First-principles data

ordered Zr$_{0.5}$Ti$_{0.5}$O$_2$ (Pc), -1.2% (010) biaxial strain by LDA (remark: doubtful) → CBM effective mass 1.83 mₑ
ordered TiGe$_{0.5}$Si$_{1.5}$ (C222), +2.4% uniaxial deformation along [001] by PBE → longest center-to-vertex distance in the Ge coordination polyhedron 2.900 Å, mean transverse normal strain -0.173 %
CrTiHfN$_3$ (I4mm) by WC → magnetization M 0.3 μ_B/atom
KCdCl$_3$ (Pm$\bar{3}$m) by PBE → density 2.974 g cm⁻³, avg. NN distance r$_{NN}$ 2.838 Å, unit-cell edge length a 5.241 Å, K-site bond length averaged over the 12 nearest neighbours 3.706 Å; vs observed: KCdCl3 (E24, Pnma): density 3.33 g/cm³
AgLaTa$_2$O$_7$ (P4/mmm) by PBEsol → CBM effective mass 0.59 mₑ
Ta2NbN3 (P-62m), at 4 GPa by PBEsol → V/N 11 Å^3/atom
CoAg$_2$Cu (P2/m) by PBEsol → smallest first-neighbour distance of cobalt 2.663 Å, longest center-to-vertex distance in the Co coordination polyhedron 2.731 Å
cubic SrTiO$_3$ (Pm$\bar{3}$m), +2.25% uniaxial deformation along [111] by GW (G0W0 from PBEsol) → calculated band gap E$_g$ 3.2 eV; vs observed: unstrained SrTiO3 (Pm-3m): band gap 3.2 eV (298 K)
Ba$_3$ZrSn$_2$O$_9$ (P4/mmm) by MACE-MPA-0 (machine-learned potential) → V/N 15 Å^3/atom
Cd2ScAl3O8 (R-3m) by PBEsol → CBM effective mass 0.31 mₑ
Sr2CuO2Br (R-3m) by PBEsol+U → calculated E$_g$^dir 3.259 eV
TiSiC2 (P63mc) by PET-OMat-S+D3(BJ) (machine-learned potential) → Hill shear modulus 73.99 GPa, VRH-averaged elastic modulus E 195.5 GPa, elastic stiffness constant C$_{11}$ 328.8 GPa, elastic stiffness constant C$_{12}$ 117.6 GPa, elastic stiffness constant C$_{13}$ 95.59 GPa, elastic stiffness constant C$_{33}$ 363.1 GPa
Ga$_3$P$_2$As (P3m1), in the In$_3$P$_2$As lattice by HSE06+D3(BJ) → calculated E$_g$^dir 0.335 eV
4H-Ge by LDA → lowest zone-center optical phonon frequency (negative if imaginary) 49.92 1/cm
Y2AlBN4 (Cm), at 5 GPa by PBE0@PBE → calculated band gap E$_g$ 3.7 eV
Ag$_2$PbGeS$_4$ (C2/m) by PBEsol → electronic density of states near the Fermi level (within about 0.2 eV) 0.319 states/eV per atom
BaMgS2 (R-3m) by PW91 (remark: without LO-TO splitting) → highest Γ-point phonon frequency 257 1/cm
SrCuSb (P6$_3$/mmc) by PBEsol (remark: doubtful) → electronic density of states near the Fermi level (within about 0.2 eV) 0.090 states/eV per atom
CdF2 (Fm-3m), on the lattice of HgF2 by PBE → static dielectric constant ε$_0$ 15; vs observed: unstrained CdF2 (Fm-3m): static permittivity 8.33 (300 K, 100 kHz to 10 MHz)
wurtzite CdS (P63mc), +3% uniaxial strain along [11-20] by Stillinger-Weber (force field) → V/N 25 Å^3/atom; vs observed: unstrained CdS (P63mc): volume 25.12 Å³/atom (diffraction)
RbLiBa$_2$Cl$_6$ (P4/mmm), P = 3 GPa by PBEsol → calculated band gap E$_g$ 3.8 eV
La$_2$Pd$_2$ZnSn (Pc) by r²SCAN → V/N 24 Å^3/atom
alpha-Li$_2$O, P = 1.5 GPa by HSE06@PBE → calculated band gap E$_g$ 6.7 eV; vs observed: Li2O (Fm-3m) at ambient pressure: band gap 8.0 eV
MgMnTe$_2$ (Pmn2$_1$) by PBE (remark: not the ground state; doubtful) → CBM effective mass 3.53 mₑ
PdCoPt3Ni3 (Pmm2) by PET-OMat-S (machine-learned potential) → formation energy per atom -0.1 eV atom⁻¹
Mn$_2$Fe$_3$Ni$_7$ (Fmmm), +1% (001) biaxial strain by PBEsol → calculated band gap E$_g$ 0.0 eV
B-V2O5 (C2/c) by LDA (remark: doubtful) → CBM effective mass 1.18 mₑ
Ti3Co3GeSi2 (P-62m) by LDA → formation energy per atom -0.8 eV atom⁻¹
HfZrN (Cmmm), -1.6% (100) biaxial strain by MACE-MPA-0 (machine-learned potential) → V/N 16 Å^3/atom
Ni2NCl (P-4m2) by PBEsol → density 5.589 g cm⁻³, avg. NN distance r$_{NN}$ 1.960 Å, unit-cell edge length a 2.919 Å, lattice parameter c 5.817 Å, Cl-site bond length averaged over the 4 nearest neighbours 2.300 Å
TaMoS2Se2 (P-6m2), +2.4% biaxial strain in the (0001) plane by PBE+D3(BJ) → electronic density of states near the Fermi level (within about 0.2 eV) 0.454 states/eV per atom, strain-induced change in total energy 15.99 meV atom⁻¹, mean in-plane stress σ$_∥$ (positive = tensile) 5.309 GPa
In$_5$GaSe$_6$, nanosheet, in-plane ε$_{xx}$ = ε$_{yy}$ = +1% by BLYP (remark: doubtful) → E$_{vac}$ − E$_{CBM}$ 4.1 eV